Computed values

BeZnGe2N4 in Pc, #7
functional: DFT (r2SCAN)
bulk modulus B_0: 195 GPa

V4Zn2O9 in P-1, #2
functional: r2SCAN+U
bulk modulus B_0: 203 GPa

Nb3Bi4LiO14 in C2/c, #15
functional: DFT (r2SCAN)
bulk modulus B_0: 104 GPa

SrB4S7 in Pmn21, #31, (010) surface plane
functional: DFT (r2SCAN)
specific surface energy: 0.42 J m⁻²

VScO3 in R-3, #148
functional: r2SCAN+U
remark: the magnetic order is undecided
net magnetic moment μ: 0.40 Bohr magnetons per atom

RbCaCl3 (rubidium calcium chloride) in R-3c, #167
functional: G0W0@r2SCAN
computed E_g,dir − E_g (G0W0, no excitonic effects): 0.01 eV

CaY2Te4 in P2/m
functional: DFT (r2SCAN)
density: 4.95 g cm⁻³
decomposition energy (negative if stable): 11 meV per atom
cohesive energy of the solid: 4.52 eV per atom

perovskite lutetium manganite
functional: r2SCAN+U
elastic shear modulus: 77 GPa
Young's modulus: 203 GPa

GaY3O6 in Cmc21, #36
functional: G0W0@HSE06
minimum direct G0W0 band gap (HSE06 starting point): 6.61 eV
G0W0 offset of the lowest direct gap above the band gap (HSE06 starting point): 0.16 eV
observed: band gap = 5.49 eV (powder, UV-visible absorption)

MnLaSrSbO6 in Pc, #7
functional: DFT (r2SCAN)
remark: not an altermagnet, but too close in energy to one to be ranked
current spin polarization along the optimal direction: 0.00 %
maximum altermagnetic splitting ΔE_max: 0.00 eV
average altermagnetic spin splitting: 0.000 eV

YIn3N4 in Cm
functional: DFT (r2SCAN)
density: 6.26 g cm⁻³
decomposition energy (negative if stable): 80 meV per atom
cohesive energy of the solid: 4.29 eV per atom

Ra3Si4P6 in P21/m, #11
functional: DFT (r2SCAN)
high-frequency dielectric constant ε_∞ (r2SCAN): 8.40

Mn3V2O8 (manganese orthovanadate) in Cmce, #64
functional: r2SCAN+U
computed lowest direct bandgap: 2.06 eV

SrLiSb in Pnma, #62, (101) surface plane
functional: DFT (r2SCAN)
specific surface energy: 0.67 J m⁻²

cubic perovskite CuLaO3
functional: G0W0@HSE06
minimum spin-conserving direct band gap (HSE06+G0W0): 2.85 eV
spin splitting of the conduction band edge (HSE06+G0W0): 0.00 eV
HSE06+G0W0 band gap: 2.08 eV
splitting between majority- and minority-spin valence band edges in HSE06-based G0W0: 0.00 eV

delafossite ScAgO2 in R-3m, #166
functional: hybrid DFT (HSE06)
computed lowest direct bandgap: 4.16 eV

Rh6MnRe in P4/mmm, #123
functional: DFT (r2SCAN)
maximum local magnetic moment: 3.87 μ_B
J_s: 0.00 T
magnitude of the spin polarization at the Fermi level: 0.00 %
energy gain of the FM state over the most stable alternative spin configuration: -11 meV per magnetic atom

GaBe2CuTe4 in I-42m, #121
functional: HSE06+D3
atomic volume: 23.7 Å³/atom

MnPO4·H2O in C2/c
functional: derived from the RPA on the spins' coupling (on r2SCAN+U's orbitals)
magnitude of the RPA energy difference between FM and the most stable non-FM spin configuration: 14 meV per magnetic atom

As2S5 (arsenic pentasulfide) in Fdd2, #43
functional: r2SCAN+rVV10
ΔH_f: -0.06 eV per atom
observed: As2S5 (amorphous): formation enthalpy = -146 kJ/mol (298.15 K)

NiThSi in I41md, #109
functional: DFT (r2SCAN)
atomic volume: 19.4 Å³/atom

Al3Co4Fe in R-3m, #166
functional: DFT (r2SCAN)
elastic shear modulus: 107 GPa
Young's modulus: 270 GPa

V4Bi6BaO20 in P-1, #2
functional: hybrid DFT (HSE06)
ΔH_f: -1.95 eV per atom

V2NbO7 in Pa-3, #205
functional: r2SCAN+U
maximum local magnetic moment: 0.34 μ_B
J_s: 0.07 T
magnitude of the spin polarization at the Fermi level: 99 %
energy gain of the FM state over the most stable alternative spin configuration: 10 meV per magnetic atom